HSE06 gives ordered Zn₀.₂₅Cd₀.₇₅AsP [P1] a volume of 22.9 Å³ per atom. r2SCAN+rVV10 predicts that Ag₃SnF₇ [Cm] has a formation energy of -1.90 eV per atom. r2SCAN predicts that PtCo₄Pd [P2/m] has a density of 11.94 g/cm³, a mean distance to the nearest neighbour of 2.475 Å, a lattice constant a of 4.548 Å, a lattice constant b of 2.629 Å, a lattice constant c of 6.249 Å and a β of the conventional cell of 90.01 °. HSE06 gives ordered Ge₀.₁₂₅Si₀.₈₇₅ [Cm] a lowest optical phonon at the zone centre (negative if imaginary) of 101.7 cm⁻¹. PBEsol predicts that LuGa2N3 [Imm2] (on the lattice of LuAl2N3) (remark: without LO-TO splitting) has a highest zone-center phonon frequency of 684 cm⁻¹. MS2 gives In₂Se₅ [I4/m] (remark: doubtful: it includes the strain energy of another functional's geometry) a formation energy of -0.36 eV per atom. vdW-DF2 gives ordered Mg₀.₂Cd₀.₈S [R3m] a hole mass (harmonic mean over directions) of 0.344 m_e. HISS predicts that iron disilicide [P4/mmm] (-1.6% equibiaxial strain in (001)) has a density of states within about 0.2 eV of the Fermi level of 0.203 states/eV per atom, a mean Fermi velocity of 3.752 10⁵ m/s, an energy relative to the unstrained cell of 9.853 meV/atom and a mean in-plane stress, positive in tension of -8.652 GPa. HSE06 predicts that Ga₂AlBAs₄ [P3m1] has a computed smallest direct gap of 0.623 eV and a hole mass (harmonic mean over directions) of 0.195 m_e. HSE06 predicts that cubic Laves phase TaCr₂ (+2% [111] uniaxial strain) has a volume of 13.6 Å³ per atom. As measured, unstrained TaCr2 (P63/mmc) has a volume of 14.11 Å³/atom (diffraction). AM05 predicts that BeAl₂SiN₄ [I4̄2m] has a mean electron effective mass of 0.37 electron masses. PBEsol gives TiIrCu₄ [F4̄3m] a Drude plasma energy (mean over directions) of 3.214 eV, a resistivity times mean free path, ρλ (mean over directions) of 11.17 10⁻¹⁶ Ω m², a Poisson's ratio (Hill average) of 0.337, a longitudinal speed of sound in a polycrystal of 5.243 km/s, a transverse speed of sound in a polycrystal of 2.598 km/s and an elastic Debye temperature of 376.1 K. RPA@r2SCAN predicts that LaAlSeS [Pm] has an energy of mixing from LaAlSe2 and LaAlS2 in the Pm structure of 32.29 meV/atom. HSE06 predicts that Ba₃NP [P6₃/mmc] has a computed smallest direct gap of 1.552 eV. PET-OMAD-S (machine-learned potential) gives Al3P2Sb [Imm2] a volume of 22.9 Å³ per atom. r2SCAN+SOC predicts that Ti₅Re₃ [P4/mmm] has a computed band gap of 0.00 eV. PBEsol gives ordered Sc₀.₆Al₀.₄N [R3̄m] (+2% equibiaxial strain in (0001)) a computed smallest direct gap of 1.615 eV. PBEsol+D3(BJ) predicts that Mg3Zn2Se2Te3 [R3m] (+2% biaxial strain in the (10-10) plane) has a computed smallest direct gap of 0.701 eV. vdW-DF2 gives orthorhombic platinum monogermanide (-0.75% equibiaxial strain in (100)) a density of states within about 0.2 eV of the Fermi level of 0.347 states/eV per atom, an energy relative to the unstrained cell of 0.537 meV/atom and a mean in-plane stress, positive in tension of -0.770 GPa. mBJ gives Lu₂CrO₆ [I4̄2m] (constrained to the Lu₂MoO₆ lattice) a computed band gap of 2.78 eV. HSE06 gives RaCaSe2 [R-3m] (on the lattice of RaPbSe2) a lowest optical phonon at the zone centre (negative if imaginary) of 72.78 cm⁻¹. PBEsol predicts that Sr₂NiCuSb₂ [P6̄m2] (-1.2% equibiaxial strain in (0001)) has a volume of 24.5 Å³ per atom. r2SCAN gives Ca₂AuP [R3m] (constrained to the Ba₂AuP lattice) a computed band gap of 1.47 eV. optB88-vdW gives TiSn₂S₃Se₃ [P3m1] a lowest optical phonon at the zone centre (negative if imaginary) of -30.71 cm⁻¹.